{"compound": "cubic diamond (C)", "system": "+3% (110) biaxial strain", "method": "PET-OMat-S+D3(BJ) (machine-learned potential)", "volume [Å³/atom]": 6.0, "experimental value": "unstrained C (Fd-3m): volume 5.67 Å³/atom (293 K, diffraction)"}
{"compound": "Ga3AlPAs3", "space_group": "Amm2", "system": "-0.8% uniaxial strain along [010]", "method": "LDA", "calculated band gap [eV]": 0.86}
{"compound": "Sn3SeTe2", "space_group": "P-3m1, No. 164", "system": "-2.25% (0001) biaxial strain, out-of-plane dimension fixed", "method": "WC", "energy relative to the unstrained cell [meV/atom]": 11.35, "mean in-plane stress, positive in tension [GPa]": -2.856}
{"compound": "SbTaO4", "space_group": "Cmmm, No. 65", "method": "PBE", "formation energy [eV/atom]": -2.01}